Computed values

Formula, Symmetry, System, Functional, Result, expt.
Rh2Sn, Pnma, -, PET-OMAD-S (machine-learned potential), V/N 15 A^3/atom, volume 15.94 Å³/atom (diffraction)
Sc4Pt2AgCu, R-3m, "neutral Cu-on-Ag antisite defect, 32-atom host supercell", optPBE-vdW, density of electronic states g(E) within roughly 0.4 eV on either side of the Fermi level 0.722 states/eV per atom, -
NbAu4, -, "(0001)-oriented film, ≈12-Å-thick layer, film plane {111} in the underlying cubic frame, outermost Au exchanged for Ag", MGGAC, work function φ 4.4 eV, -
ordered Sc0.25In0.5Al0.25N, P3m1, "neutral Sc-on-In antisite defect (site 1 of 2), 32-site supercell, all Δμ = 0 relative to the elemental phases", SevenNet-0 (machine-learned potential), ΔE_f -3.5 eV, -